{"formula": "InMnBr3", "sg": "R3m", "xc": "PBE", "remark": "not the ground state", "max. atomic spin moment ms [μB]": 4.210}
{"formula": "PbSiCSn", "sg": "P3m1", "case": "at 0.5 GPa", "xc": "rev-vdW-DF2", "V/N [Å3/atom]": 20.8}
{"formula": "rock-salt InN", "sg": "Fm-3m", "xc": "AM05", "remark": "doubtful", "DOS within ~0.2 eV of EF [states/eV per atom]": 0.015}
{"formula": "LiAgS2", "sg": "Pnnm", "xc": "B3LYP", "calculated bandgap [eV]": 1.47}
{"formula": "Ge4N4OS", "sg": "#8", "xc": "vdW-DF-cx", "effective mass of electrons [mₑ]": 0.32}
{"formula": "Hg3ZnSe2TeS", "sg": "Pm", "case": "-1% biaxial strain in the (001) plane", "xc": "AM05", "V/N [Å3/atom]": 28.0}
{"formula": "KScHf2O6", "sg": "#38", "xc": "SCAN", "direction-averaged hole mass mh (harmonic mean) [mₑ]": 1.762}
{"formula": "cuprite cuprous oxide", "xc": "PBE", "effective mass of electrons [mₑ]": 0.96, "experiment": "electron mass 0.96 m_e"}
{"formula": "ZrHfO4", "sg": "#14", "xc": "PBEsol", "remark": "without LO-TO splitting", "top zone-centre optical mode [cm⁻¹]": 778}
{"formula": "WS2", "sg": "P21/c", "xc": "PBEsol", "calculated bandgap [eV]": 0.00, "experiment": "WS2 (2H, P63/mmc): band gap 1.35 eV (single crystal, 300 K, indirect, optical absorption)"}
{"formula": "HfTiO4", "sg": "P-4m2", "case": "at 3 GPa", "xc": "LDA", "remark": "doubtful", "effective mass of electrons [mₑ]": 0.94}
{"formula": "manganese titanate", "sg": "#161", "case": "(0001) in-plane biaxial strain of -2.25%", "xc": "PBEsol", "length of lattice vector a [angstrom]": 5.002, "cell length c [angstrom]": 14.15, "density ρ [g/cm³]": 4.899, "mean nearest-neighbor separation [angstrom]": 1.911, "shortest Mn–X distance (X in the first shell) [angstrom]": 2.021, "longest Mn bond length in the first coordination shell [angstrom]": 2.161, "experiment": "unstrained MnTiO3 (LiNbO3 structure (MnTiO3 II), R3c): a = 5.205, c = 13.7 Å; unstrained MnTiO3 (LiNbO3 structure (MnTiO3-II), R3c): density 4.68 g/cm³"}
{"formula": "YSc6AlN8", "sg": "#25", "case": "under +4.5% shear between [001] and [100]", "xc": "PBE", "total energy per atom referenced to zero strain [meV per atom]": 8.526, "shear stress [GPa]": 5.243}
{"formula": "cobalt monoboride", "sg": "#63", "case": "uniaxial [100] strain of -1.2%", "xc": "PBE", "V/N [Å3/atom]": 7.8, "experiment": "unstrained CoB (Pnma): volume 7.86 Å³/atom (diffraction)"}
{"formula": "CuGaCr2Se6", "sg": "#146", "xc": "HSE06", "magnetization M [μB/atom]": 0.45}
{"formula": "ZrAg5Sn2", "sg": "#25", "xc": "PET-OMAD-S (machine-learned potential)", "remark": "doubtful: it relaxed to a cell whose proportions differ from the given one's by over 8%", "lowest Γ-point phonon frequency excluding acoustic modes (imaginary reported as negative) [cm⁻¹]": 58.59}
{"formula": "ScGaInAlO6", "sg": "#8", "xc": "RPBE", "calculated minimum direct band gap [eV]": 3.014}
{"formula": "Ga5Al3Se8", "sg": "#156", "xc": "PBE+D3(BJ)", "effective mass of electrons [mₑ]": 0.49}
{"formula": "CuCo2CrO4", "sg": "#12", "case": "(001) in-plane biaxial strain of +0.5%", "xc": "PET-OMat-S (machine-learned potential)", "V/N [Å3/atom]": 10.6}
{"formula": "La2NiIn8", "sg": "P4/mmm", "xc": "PBE", "E_f [eV atom⁻¹]": -0.40}
{"formula": "Ti2S3Se", "sg": "#156", "xc": "PBE+D3(BJ)", "remark": "without LO-TO splitting", "top zone-centre optical mode [cm⁻¹]": 393}
{"formula": "Al3BSb2As2", "sg": "Pmm2", "xc": "SevenNet-l3i5 (machine-learned potential)", "bulk elastic modulus [GPa]": 61}
{"formula": "CdV2P2O10", "sg": "Fdd2", "xc": "PBE+U", "max. atomic spin moment ms [μB]": 1.080}
{"formula": "β-silicon nitride", "sg": "#176", "case": "biaxially strained by +1.5% in the (0001) plane, cell otherwise fixed", "xc": "HSE06@PBE", "calculated bandgap [eV]": 5.77, "experiment": "unstrained Si3N4 (amorphous): band gap 5.0 eV (approximate value)"}